Simulation summary

| formula | space group | system | functional | remark | result | lab value |
|---|---|---|---|---|---|---|
| Sn2Pb3Si3 | Amm2 | - | DFT (LDA) | - | transverse wave speed c_T in a polycrystalline solid 2.020 km/s; elastic Debye temperature θ_D 218.3 K | - |
| Li2B2ZrO6 | R-3m | - | MACE-MPA-0 (machine-learned potential) | - | volume 11.5 A^3/atom | - |
| ordered Ga0.5Al0.5N | P4/nmm | - | DFT (r2SCAN) | - | length of lattice vector a 2.921 Å; c-axis lattice parameter 8.288 Å; theoretical density 5.858 g/cc; average nearest-neighbor distance 2.026 Å; shortest Al nearest-neighbour distance 1.994 Å; longest Al–X distance (X = first-shell neighbor) 2.065 Å | - |
| indium monoantimonide (InSb) | P42/mnm | - | PET-OMAD-S (machine-learned potential) | without LO-TO splitting | maximum zone-center phonon frequency (no LO-TO splitting) 186 cm^-1 | InSb (zinc blende, F-43m): highest zone-centre phonon = 180 cm⁻¹ (Raman spectroscopy) |
| ordered Mg0.5Hg0.5ThN2 | Pmm2 | - | DFT (PBEsol) | - | formation energy -0.96 eV per atom | - |
| ordered Mg0.2Zn0.8S | I-4 | - | HSE06+BSE | - | index of refraction at 589 nm (excitons included) 2.468 | - |
| CdZn2O3 | P3m1 | - | SCAN0 | - | calculated band gap E_g 2.31 eV | - |
| Au3VTe4 | P-43m | - | vdW-DF | - | formation energy 0.03 eV per atom | - |
| PbCrF6 | R-3 | - | DFT (r2SCAN) | - | formation energy -2.70 eV per atom | - |
| ordered Sc0.5In0.25Ga0.25N | P3m1 | uniaxial strain ε = -0.8% along [0001] | MACE-MPA-0+D3(BJ) (machine-learned potential) | - | ΔE vs. the undeformed cell 0.270 meV/atom; applied uniaxial stress (σ > 0 for tension) -0.770 GPa | - |
| Cd2Zn4S3Se3 | P3m1 | (10-10)-plane biaxial strain: +0.5% | PET-OMAD-S (machine-learned potential) | - | ΔE vs. the undeformed cell 0.363 meV/atom; average in-plane stress (tensile positive) 0.524 GPa | - |
| Na2SrGeCl6 | R3 | - | MACE-MPA-0 (machine-learned potential) | without LO-TO splitting | maximum zone-center phonon frequency (no LO-TO splitting) 219 cm^-1 | - |
| Sr2LaNbO6 | R-3 | - | B3LYP+SOC | - | calculated band gap E_g 5.12 eV | - |
| TiAlSi | P-62m | in the unit cell of ScAlSi | DFT (PBEsol) | - | room-temperature resistivity 113.7 μΩ·cm | - |
| HgCdC4N4S4 | I-4 | - | DFT (PBEsol) | - | formation energy 0.20 eV per atom | - |
| CsIrS2 | P-3m1 | - | DFT (PBEsol) | - | volume 22.1 A^3/atom | - |
| LuAsS2 | Cm | - | DFT (PBEsol) | - | theoretical density 5.253 g/cc; average nearest-neighbor distance 2.450 Å; length of lattice vector a 15.73 Å; b 3.804 Å; c-axis lattice parameter 6.701 Å; conventional unit cell angle β 98.21 ° | - |
| CsLi2Sb | Pmmn | - | mTASK | doubtful | hole conductivity effective mass (directional harmonic mean) 0.511 m_e | - |
| Cs2NaInBr3Cl3 | Fmm2 | - | DFT (PBEsol) | - | electron band mass 0.36 m_e | - |
| W2AuPd3 | Pmm2 | - | MS-PBEl | - | volume 15.0 A^3/atom | - |
| CuCdGaS3 | Cm | (001)-plane biaxial strain: +3% | DFT (r2SCAN) | - | calculated band gap E_g 0.47 eV | - |
| Mo2Ag2Cu | I4mm | - | r²SCAN+SOC | - | D(E) averaged from about 0.2 eV below to about 0.2 eV above E_F 0.653 states/eV per atom | - |
| ordered Zn0.5Cd0.25Hg0.25S0.75Se0.25 | Amm2 | - | DFT (PBEsol) | without LO-TO splitting | maximum zone-center phonon frequency (no LO-TO splitting) 300 cm^-1 | - |
| GeSiC | P3m1 | - | HSE12s | - | volume 13.9 A^3/atom | - |